Within LDA, CuGaSeTe (I2₁2₁2₁) (remark: without LO-TO splitting) is found to have a highest zone-center phonon frequency of 228 cm⁻¹. marcasite-type RuSb2 (Pnnm) was studied in r²SCAN (remark: without LO-TO splitting), where its highest zone-center phonon frequency equals 244 cm⁻¹. Ba₂HgZnO₄ (P4/mmm) was studied in PBE+D3 (remark: without LO-TO splitting), where its highest zone-center phonon frequency equals 587 cm⁻¹. Within PBE, AlNbO₄ (Cmmm) (+2% biaxial strain parallel to (001)) (remark: without LO-TO splitting) is found to have a highest zone-center phonon frequency of 757 cm⁻¹. Within r²SCAN, cubic KCaF₃ (remark: without LO-TO splitting) is found to have a highest zone-center phonon frequency of 455 cm⁻¹. Within PBE+D3(BJ), Ga₂TeSe (P-6m2) (-1.2% biaxial strain parallel to (0001)) (remark: without LO-TO splitting) is found to have a highest zone-center phonon frequency of 296 cm⁻¹. Within PET-MAD-S 1.6 (machine-learned potential), ZnPbS₂ (Pmmn) (remark: without LO-TO splitting) is found to have a highest zone-center phonon frequency of 288 cm⁻¹. Li2S (Fm-3m) (on the lattice of Li2Se) was studied in PBE+D3 (remark: without LO-TO splitting), where its highest zone-center phonon frequency equals 325 cm⁻¹. In experiments on unstrained Li2S (Fm-3m), the highest zone-centre phonon is 373 cm⁻¹ (powder, Raman spectroscopy). Within PBEsol, InGaN₂ (P3m1) (-1.2% [0001] uniaxial strain) (remark: without LO-TO splitting) is found to have a highest zone-center phonon frequency of 653 cm⁻¹. Within PET-MAD-S 1.6 (machine-learned potential), BaCu2S2 (I4/mmm) (+1% uniaxial strain along [100]) (remark: without LO-TO splitting) is found to have a highest zone-center phonon frequency of 293 cm⁻¹. Cd₃Hg₃Se₂Te₄ (P3m1) was studied in Stillinger-Weber (force field) (remark: without LO-TO splitting), where its highest zone-center phonon frequency equals 241 cm⁻¹. HfZrO₄ (P-4m2) was studied in optB86b-vdW (remark: without LO-TO splitting), where its highest zone-center phonon frequency equals 654 cm⁻¹. Within MS2, AuMn (Pm-3m) (remark: not the ground state; without LO-TO splitting) is found to have a highest zone-center phonon frequency of 206 cm⁻¹. Si was studied in LDA (remark: without LO-TO splitting), where its highest zone-center phonon frequency equals 512 cm⁻¹. Experimentally, it has a highest zone-centre phonon of 520.4 cm⁻¹ (diamond cubic, Raman spectroscopy). Ni4GeSi3 (Pm) was studied in PET-OMat-S (machine-learned potential) (remark: without LO-TO splitting), where its highest zone-center phonon frequency equals 393 cm⁻¹. PtAu (P-6m2) was studied in revPBE (remark: without LO-TO splitting), where its highest zone-center phonon frequency equals 161 cm⁻¹. Within MACE-MPA-0 (machine-learned potential), InAlGa2Sb4 (Cm) (remark: without LO-TO splitting) is found to have a highest zone-center phonon frequency of 286 cm⁻¹. Hf₃Si₃N₈ (Pm) was studied in PET-MAD-S 1.6 (machine-learned potential) (remark: without LO-TO splitting), where its highest zone-center phonon frequency equals 1022 cm⁻¹. Within MACE-MPA-0+D3(BJ) (machine-learned potential), KLiSe2 (P63/mmc) (remark: without LO-TO splitting) is found to have a highest zone-center phonon frequency of 226 cm⁻¹. Cd₂SSe (P-4m2) was studied in revPBE (remark: without LO-TO splitting), where its highest zone-center phonon frequency equals 230 cm⁻¹. Within MACE-MPA-0+D3(BJ) (machine-learned potential), Al4Sb3As (P-43m) (remark: without LO-TO splitting) is found to have a highest zone-center phonon frequency of 316 cm⁻¹. Within PBEsol, hcp Sc (P63/mmc) (remark: without LO-TO splitting) is found to have a highest zone-center phonon frequency of 235 cm⁻¹. Measurements on it find a highest zone-centre phonon of 230.5 cm⁻¹ (inelastic neutron scattering). Within MACE-MPA-0 (machine-learned potential), Y₃GaN₄ (R-3m) (remark: without LO-TO splitting) is found to have a highest zone-center phonon frequency of 545 cm⁻¹. Within PET-OMat-S (machine-learned potential), W₄Ti (R-3m) (remark: without LO-TO splitting) is found to have a highest zone-center phonon frequency of 277 cm⁻¹. PtPdNi₂ (I-4m2) was studied in EAM (force field) (remark: without LO-TO splitting), where its highest zone-center phonon frequency equals 243 cm⁻¹. Within GFN1-xTB (tight binding), B₄P₂AsSb (Pmm2) (+1% [001] uniaxial strain) (remark: without LO-TO splitting) is found to have a highest zone-center phonon frequency of 737 cm⁻¹. PtZnAl₄ (I422) was studied in PET-OMAD-S (machine-learned potential) (remark: without LO-TO splitting), where its highest zone-center phonon frequency equals 312 cm⁻¹. Within PET-OMAD-S (machine-learned potential), zinc blende SiC (-1.5% uniaxial deformation along [001], cell otherwise fixed) (remark: without LO-TO splitting) is found to have a highest zone-center phonon frequency of 798 cm⁻¹. As measured, unstrained SiC (3C (zinc blende), F-43m) has a highest zone-centre phonon of 797.5 cm⁻¹ (292 K, FTIR reflectance). Within LDA, Al₂AsN (P4/mmm) (-4.5% [100] uniaxial strain) (remark: without LO-TO splitting) is found to have a highest zone-center phonon frequency of 478 cm⁻¹. BaGa₂H₂ (P-3m1) (+3% [0001] uniaxial strain) was studied in PET-MAD-S 1.6 (machine-learned potential) (remark: without LO-TO splitting), where its highest zone-center phonon frequency equals 1459 cm⁻¹. TaRuIrCo (Pmmm) was studied in PBEsol (remark: without LO-TO splitting), where its highest zone-center phonon frequency equals 215 cm⁻¹. Within AM05, zinc-blende SiGe (F-43m) (+3.38% shear strain between [110] and [001]) (remark: without LO-TO splitting) is found to have a highest zone-center phonon frequency of 417 cm⁻¹. As measured, Si0.5Ge0.5 (diamond-type random alloy, Fd-3m) has a highest zone-centre phonon of 490 cm⁻¹ (film, 300 K, Raman scattering).